First-principles data

GeSb2SeTe3 in R3m
functional: HSE03
remark: doubtful: the step to a band edge, which was taken from another method's bands, may not hold here
calculated direct band gap: 0.193 eV

ScAl2N3 in P-3m1, neutral interstitial H (H_i), simulation box of 36 atoms
functional: DFT (r2SCAN)
calculated HOMO-LUMO energy gap ΔEHL: 0.073 eV

(010)-oriented VCrAs2 surface in Pmc2_1, slab thickness = 18.5 Å
functional: DFT (LDA)
density of electronic states g(E) within roughly 0.2 eV on either side of the Fermi level: 0.708 states/eV per atom

SrNi2Ge2 in I4/mmm
functional: DFT (PBEsol)
mean atomic volume: 17.4 Å³/atom

BaSr3 in Fm-3m
functional: PET-OMAD-S (machine-learned potential)
mean atomic volume: 52.9 Å³/atom

(10-10)-oriented HfN surface in P6_3/mmc, slab thickness = 5.5 Å
functional: vdW-DF2
remark: doubtful: it includes the strain energy of another functional's geometry
surface energy per unit area: 1.66 J/m2

CdAlGaSe4 in I-4
functional: PBEsol+D3
hole effective mass mh* harmonically averaged over directions: 0.294 mₑ
alloy formation enthalpy from the I-4 parent compounds CdGa2Se4 and CdAl2Se4: 0.291 meV per atom

Ge5Si in P3m1
functional: DFT (PBE)
lattice parameter along the a axis: 4.040 Å
lattice parameter c: 9.883 Å
density: 4.651 g cm⁻³
mean nearest-neighbor separation: 2.460 Å
minimum interatomic distance excluding H atoms: 2.430 Å

Si
functional: PET-MAD-S 1.6 (machine-learned potential)
mean atomic volume: 20.2 Å³/atom
experimental value: volume = 20.02 Å³/atom (diffraction)

MgScGaO4 in R3m, In replacing Mg (In_Mg), 1-in-4 replacement
functional: DFT (PBEsol)
ΔE_sub: 4.18 eV

WVO4 in P-6m2
functional: LDA+U
density of electronic states g(E) within roughly 0.4 eV on either side of the Fermi level: 0.080 states/eV per atom
near-EF spin polarization: 44.09 %
largest local magnetic moment (spin contribution): 1.101 μ_B

H2ZnO2 in P-3m1
functional: r²SCAN+D3(BJ)
calculated direct band gap: 3.461 eV

diamond-cubic Ge in Fd-3m
functional: GFN1-xTB (tight binding)
Poisson's ratio (Voigt–Reuss–Hill average): 0.294
longitudinal sound velocity vl (polycrystalline): 4.791 km s⁻¹
polycrystalline shear wave velocity: 2.587 km s⁻¹
Debye temperature (elastic): 296.4 K
experimental value: Poisson's ratio = 0.28, longitudinal speed of sound = 5.41 km/s, transverse speed of sound = 3.18 km/s (298 K, quasi-isotropic), Debye temperature = 374 K (compiled low-temperature limit)

B20 AlPt
functional: DFT (PBEsol)
lattice parameter along the a axis: 4.868 Å
density: 12.78 g cm⁻³
mean nearest-neighbor separation: 2.596 Å
shortest interatomic distance: 2.596 Å
experimental value: a = 4.863 Å (FeSi type, powder XRD with LaB6 standard), density = 12.8 g/cm³ (X-ray)

Ge3Si3N8 in Pm
functional: PBE0@PBE
calculated largest gap near EF: 5.601 eV
calculated HOMO-LUMO energy gap ΔEHL: 5.601 eV

(0001)-oriented HfSn2 surface in P6_222, slab thickness = 12.6 Å
functional: DFT (PBE)
vacuum work function: 4.11 eV

Ga3AlO6 in R3, neutral O vacancy defect (Vac_O) (site 2 of 2), simulation box of 40 atoms
functional: DFT (PBEsol)
average outward breathing displacement of the defect's nearest neighbours: -0.092 Å
largest atomic shift in the host crystal: 0.325 Å

(100)-oriented YRu2Si2 surface in I4/mmm, slab thickness = 4.1 Å
functional: DFT (PBEsol)
density of electronic states g(E) within roughly 0.2 eV on either side of the Fermi level: 0.983 states/eV per atom

MgGeTi2O6, two-dimensional (2D) nanosheet
functional: DFT (r2SCAN)
remark: doubtful: it includes the strain energy of another functional's geometry
mixing enthalpy ΔH_mix with respect to GeTiO3 and MgTiO3 in the same 2D structure: -36.38 meV per atom

WSe2, Bi replacing W (Bi_W) in a sheet, 1-in-12 replacement
functional: DFT (PBEsol)
vacuum work function: 4.93 eV

LaY in P3m1
functional: SevenNet-0 (machine-learned potential)
GH: 4.67 GPa
VRH Young's modulus: 13.33 GPa
single-crystal elastic constant C11: 36.81 GPa
single-crystal elastic constant C12: 27.32 GPa
single-crystal elastic constant C13: 26.93 GPa
single-crystal elastic constant C33: 34.33 GPa

HfZrO3Te, neutral O vacancy defect (Vac_O) (site 3 of 3) in a sheet, 24-atom supercell, referenced to the pure elements
functional: DFT (PBEsol)
remark: doubtful
energy of formation: 7.12 eV

(110)-oriented Ta2ReRu surface in Fm-3m, slab thickness = 6.8 Å
functional: DFT (PBE)
density of electronic states g(E) within roughly 0.2 eV on either side of the Fermi level: 0.805 states/eV per atom

ZrGeSi4N8 in P1
functional: DFT (PBE)
remark: doubtful
ΔHf: -0.79 eV atom⁻¹

hexagonal Li3P in P63/mmc, (11-20) surface, 4.2 Å film
functional: HSE06@PBE
calculated energy gap: 1.43 eV

IrNiSi2 in Pmc21, (110) surface, 8.7 Å film
functional: PW91
remark: doubtful: it includes the strain energy of another functional's geometry
surface energy per unit area: 1.53 J/m2

Nb2S3Te in Pmn21
functional: DFT (LDA)
remark: doubtful: it includes the strain energy of another functional's geometry
ΔHf: -1.04 eV atom⁻¹

alpha-quartz SiO2 in P3121, B substituting for Si, 16.7% B
functional: DFT (r2SCAN)
cell spin magnetic moment: 1 μ_B
largest local magnetic moment (spin contribution): 0.211 μ_B

FeNiSi2 in P21
functional: PET-OMat-S (machine-learned potential)
remark: without LO-TO splitting
top zone-centre optical mode: 446 cm⁻¹

Ge3Si in R-3m, neutral Ge-on-Si antisite, 32-atom cell, Si-rich
functional: DFT (r2SCAN)
remark: doubtful: it includes the strain energy of another functional's geometry
energy of formation: -0.11 eV

Ba2SiGe3 in Imm2
functional: DFT (PBEsol)
density: 5.399 g cm⁻³
mean nearest-neighbor separation: 2.743 Å
lattice parameter along the a axis: 4.635 Å
b-axis lattice constant: 4.767 Å
lattice parameter c: 14.49 Å
mean separation ⟨d⟩ between germanium and its 3 closest neighbors: 2.580 Å

SnGeBi4Se4Te4, neutral Sn-on-Bi antisite (Sn_Bi) (site 2 of 4) in a sheet, simulation box of 28 atoms
functional: DFT (LDA)
remark: doubtful
vacuum work function: 5.35 eV